Simulation summary

- monoclinic Cl3I2Na5 in C2/m, (001) in-plane biaxial strain of +1%: HSE06@PBE theoretical band gap 4.37 eV
- rhombohedral BiLaO6Sc2 in R3: r2SCAN+D3(BJ)-ATM hole mass (harmonic mean over directions) 5.788 m_e, shear modulus (Hill average) 68.49 GPa, Young's modulus (Hill average) 174.8 GPa, elastic constant C11 266.9 GPa, elastic constant C12 127.9 GPa
- tetragonal TaSi2 (tantalum disilicide) in I4/mmm: GGA-PBEsol lowest optical phonon at the zone centre (negative if imaginary) 270.0 cm⁻¹
- Cu2SeSO8 in Amm2, -1% biaxial strain in the (001) plane: GGA-PBE net magnetic moment 0.17 μB per atom
- rhombohedral MgO3Zn2 in R3, (0001) in-plane biaxial strain of +0.8%: MACE-MPA-0 (machine-learned potential) energy relative to the unstrained cell 1.014 meV/atom, mean in-plane stress, positive in tension 1.618 GPa
- anatase iridium oxide: r2SCAN meta-GGA density 10.13 g/cm³, mean distance to the nearest neighbour 1.988 Å, lattice constant a 3.903 Å, lattice constant c 9.655 Å, shortest distance from Ir to another atom 1.988 Å [observed: IrO2 (tetragonal, P42/mnm): density 11.66 g/cm³]
- Pr2CuO4 in I4/mmm: WC density of states within about 0.2 eV of the Fermi level 2.755 states/eV per atom, spin polarisation near the Fermi level 97.53 %, largest spin moment on one atom 1.736 μB [observed: ordered moment 0.4 μB (for Cu, at a low temperature, by neutron scattering)]
- rhombohedral Co7Mo3Ti3 in R3m: r2SCAN meta-GGA theoretical band gap 0.00 eV